Ac2TcO5 [I4/m] by r2SCAN meta-GGA -> r2SCAN band gap without spin-orbit coupling 0.97 eV
strontium titanium niobium oxide Sr4Ti3Nb2O15 [R-3m] by r2SCAN meta-GGA -> r2SCAN band gap without spin-orbit coupling 2.13 eV
KAuC2 [P4/mmm] by r2SCAN meta-GGA -> r2SCAN band gap without spin-orbit coupling 2.04 eV
Ca3Na2O16Si6 [P-1] by r2SCAN meta-GGA -> r2SCAN band gap without spin-orbit coupling 4.97 eV
lanthanum gold oxide LaAuO [R-3m] by r2SCAN meta-GGA -> r2SCAN band gap without spin-orbit coupling 0.82 eV
lanthanum zinc titanium oxide La2ZnTi3O10 [I-4m2] by r2SCAN meta-GGA -> r2SCAN band gap without spin-orbit coupling 2.59 eV
FNO [P212121] by r2SCAN meta-GGA -> r2SCAN band gap without spin-orbit coupling 3.46 eV
BrKN [C2/m] by r2SCAN meta-GGA -> r2SCAN band gap without spin-orbit coupling 4.26 eV
yttrium tantalum cobalt antimonide YTaCo2Sb2 [Pmn21] by r2SCAN meta-GGA -> r2SCAN band gap without spin-orbit coupling 1.05 eV
C33H33Fe3MoO3P3 [R3] by r2SCAN meta-GGA -> r2SCAN band gap without spin-orbit coupling 3.05 eV
Zn3WN4 [Pmn21] by r2SCAN meta-GGA -> r2SCAN band gap without spin-orbit coupling 2.99 eV; vs experimental value: band gap 4.0 eV (powder, diffuse reflectance)
Zn2SnGeAs4 [I-4] by r2SCAN meta-GGA -> r2SCAN band gap without spin-orbit coupling 0.48 eV
barium lanthanum indium sulfide BaLaInS4 [P21/m] by r2SCAN meta-GGA -> r2SCAN band gap without spin-orbit coupling 2.01 eV
AsKSe3Zn [P21/m] by r2SCAN meta-GGA -> r2SCAN band gap without spin-orbit coupling 1.43 eV
rubidium potassium gold antimonide Rb3K2AuSb2 [R-3m] by r2SCAN meta-GGA -> r2SCAN band gap without spin-orbit coupling 1.45 eV
C12H12Cl4N2Pd [P-1] by r2SCAN meta-GGA -> r2SCAN band gap without spin-orbit coupling 1.36 eV
C11H15NO2 [P21] by r2SCAN meta-GGA -> r2SCAN band gap without spin-orbit coupling 4.31 eV
Tl3BiF6 [C2/m] by r2SCAN meta-GGA -> r2SCAN band gap without spin-orbit coupling 3.15 eV
C9H10N4O3 [P-1] by r2SCAN meta-GGA -> r2SCAN band gap without spin-orbit coupling 3.06 eV
calcium lanthanum silver telluride Ca2LaAgTe4 [P2/m] by r2SCAN meta-GGA -> r2SCAN band gap without spin-orbit coupling 0.93 eV
ordered Ag2Te0.75Se0.25 [P1] by r2SCAN meta-GGA -> r2SCAN band gap without spin-orbit coupling 0.34 eV
C12H16AgClN4O6 [P-421c] by r2SCAN meta-GGA -> r2SCAN band gap without spin-orbit coupling 5.32 eV
barium yttrium gallium sulfide Ba2YGaS5 [Cmc21] by r2SCAN meta-GGA -> r2SCAN band gap without spin-orbit coupling 2.04 eV
C8H4KNO2 [P21/c] by r2SCAN meta-GGA -> r2SCAN band gap without spin-orbit coupling 3.01 eV
PbSSe2Sn2 [Fmm2] by r2SCAN meta-GGA -> r2SCAN band gap without spin-orbit coupling 0.21 eV
CuPS4Sr [I-4] by r2SCAN meta-GGA -> r2SCAN band gap without spin-orbit coupling 2.24 eV
C4CdN4Se4Zn [I-4] by r2SCAN meta-GGA -> r2SCAN band gap without spin-orbit coupling 3.56 eV
cerium ruthenium hydride CeRuH6 [R-3m] by r2SCAN meta-GGA -> r2SCAN band gap without spin-orbit coupling 0.79 eV
C11H15BO3 [P-1] by r2SCAN meta-GGA -> r2SCAN band gap without spin-orbit coupling 3.28 eV
cesium strontium zinc chloride CsSrZnCl5 [C2/c] by r2SCAN meta-GGA -> r2SCAN band gap without spin-orbit coupling 5.38 eV
C20H18F8I2N4O2 [P-1] by r2SCAN meta-GGA -> r2SCAN band gap without spin-orbit coupling 3.74 eV
lead zinc indium oxide PbZnIn2O6 [R3] by r2SCAN meta-GGA -> r2SCAN band gap without spin-orbit coupling 0.91 eV